Simulation summary

TaSiC2 (space group P3m1, #156), (0001) in-plane biaxial strain of +1.6%, no out-of-plane cell relaxation
functional: r²SCAN
density of states within about 0.4 eV of the Fermi energy: 0.297 states/eV per atom
E(ε) − E(0): 9.637 meV/atom
mean in-plane stress (negative in compression): 7.673 GPa

Lu (space group P63/mmc), +0.75% uniaxial strain along [11-20]
functional: SevenNet-l3i5 (machine-learned potential)
average volume per atom: 29.6 Å³ per atom
lab value: unstrained Lu (P63/mmc): volume = 29.69 Å³/atom (diffraction)

KYCoCl6 (space group P312)
functional: r²SCAN
magnetic moment per atom: 0.33 Bohr magnetons per atom

SnBrI (space group Pnma, #62), (001) in-plane biaxial strain of +1.5%
functional: LDA
hole effective mass m_h* harmonically averaged over directions: 0.568 m0

NbFeAs (space group P-62m)
functional: r²SCAN
remark: not the ground state; doubtful: it relaxed to a cell whose proportions differ from the given one's by over 8%
average volume per atom: 14.5 Å³ per atom

W4TiSi3C8 (space group P3m1, #156)
functional: PET-MAD-S 1.6 (machine-learned potential)
C44: 75.34 GPa
Poisson's ratio from the Hill-averaged bulk and shear moduli: 0.312
v_L (polycrystal): 6.347 km/s
transverse sound velocity v_t of the polycrystalline aggregate: 3.316 km/s
θ_D from the mean sound velocity: 485.1 K

C8H8N2O2 (space group C2/c), at 3 GPa
functional: HISS
theoretical band gap: 3.66 eV

AlGa3PAs3 (space group Pmm2, #25)
functional: r²SCAN
average volume per atom: 22.1 Å³ per atom

RbClF (space group I4/mmm, #139)
functional: PBEsol
static ε_r: 8.5

zinc telluride ZnTe (space group P6_422, #181), (11-20) in-plane biaxial strain of -2.4%
functional: M05
theoretical smallest direct gap: 1.902 eV
lab value: unstrained ZnTe (sphalerite, F-43m): band gap = 2.25 eV (at Γ)

B3AlAs4 (space group Amm2, #38)
functional: r²SCAN
G_VRH: 87.44 GPa
VRH Young's modulus: 208.3 GPa
Poisson's ratio from the Hill-averaged bulk and shear moduli: 0.191
empirically estimated Vickers hardness: 13.20 GPa
v_L (polycrystal): 7.021 km/s

intermetallic WMo (space group Cmm2, #35)
functional: TPSS
theoretical band gap: 0.00 eV

gold tin antimonide AuSnSb (space group C2, #5)
functional: HSE06
remark: doubtful: it includes the strain energy of another functional's geometry
enthalpy of formation: -0.09 eV atom⁻¹

Ba2FePbO6 (space group Fm-3m)
functional: HSE06
remark: not the ground state
density of states within about 0.2 eV of the Fermi energy: 0.090 states/eV per atom
spin polarization near the Fermi level: 95.20 %
maximum atom-resolved spin moment: 3.509 μ_B

intermetallic YPd2Tl3 (space group P6/mmm, #191)
functional: HSE06
average volume per atom: 22.7 Å³ per atom

intermetallic MoPt5 (space group P-62m, #189)
functional: r²SCAN
average volume per atom: 15.3 Å³ per atom

zinc nitride Zn3N2 (space group P6_3/mmc, #194)
functional: PBEsol
bulk modulus B_0: 151 GPa

intermetallic Sr2RhZn (space group R3m, #160)
functional: r²SCAN
average volume per atom: 32.5 Å³ per atom

Y2PdZnO6 (space group R-3)
functional: RPA@r2SCAN
enthalpy of formation: -2.38 eV atom⁻¹

RhCaO6Br (space group P312, #149), (0001) in-plane biaxial strain of -2.4%
functional: HSE06
lattice parameter a: 4.891 Å
lattice parameter c: 5.139 Å
theoretical density: 4.973 g/cm^3
minimum first-shell distance around Ca: 2.348 Å
largest Ca–ligand distance in the first coordination shell: 2.348 Å
ε_zz (z normal to the (0001) plane): 2.111 %

intermetallic FeCoPt6Ni6 (space group Cm, #8)
functional: r²SCAN
magnetic moment per atom: 0.81 Bohr magnetons per atom

iron platinum nickel silicide Fe2Pt5Ni2Si (space group P4/mmm, #123)
functional: HSE06
remark: doubtful: it includes the strain energy of another functional's geometry
enthalpy of formation: -0.41 eV atom⁻¹

intermetallic CaAu3Ni2 (space group P6/mmm, #191)
functional: PBEsol
remark: without LO-TO splitting
highest phonon wavenumber at q = 0 (without LO–TO splitting): 266 cm-1

C7H10O5 (space group P1, #1)
functional: rVV10
remark: doubtful
average electron effective mass: 3.86 m0

intermetallic TaFe4Zn (space group F-43m, #216)
functional: HISS
theoretical band gap: 0.00 eV

barium copper nickel fluoride BaCuNiF6 (space group C2, #5)
functional: sX-LDA
reflectivity at 589 nm: 2.431 %
index of refraction at 589 nm: 1.369
Im(ñ) at 589 nm: 0.000
index of refraction at 193 nm: 1.411
Im(ñ) at 193 nm: 0.000

strontium zirconium oxide Sr2Zr3O8 (space group C2/m, #12)
functional: r²SCAN
enthalpy of formation: -3.62 eV atom⁻¹

Ru4Pt2NiAl7 (space group C2/m)
functional: PET-OMat-S (machine-learned potential)
bulk modulus B_0: 191 GPa

lead beryllium zinc telluride PbBeZn2Te4 (space group P3m1, #156)
functional: r2SCAN+D3(BJ)
average electron effective mass: 0.76 m0

intermetallic Mo2Ag2NiAl3 (space group P4mm, #99)
functional: BEEF-vdW
density of states within about 0.2 eV of the Fermi energy: 0.675 states/eV per atom
spin polarization near the Fermi level: -16.71 %
maximum atom-resolved spin moment: 0.810 μ_B

manganese niobium oxide MnNbO3 (space group R-3c, #167), NSP calculation
functional: PBEsol
density of states within about 0.2 eV of the Fermi energy: 1.511 states/eV per atom
total energy relative to the ferromagnetically initialized calculation: 2078 meV per Mn atom

intermetallic MnNi5Ga4 (space group P4/mmm, #123)
functional: MACE-MPA-0 (machine-learned potential)
remark: without LO-TO splitting
highest phonon wavenumber at q = 0 (without LO–TO splitting): 252 cm-1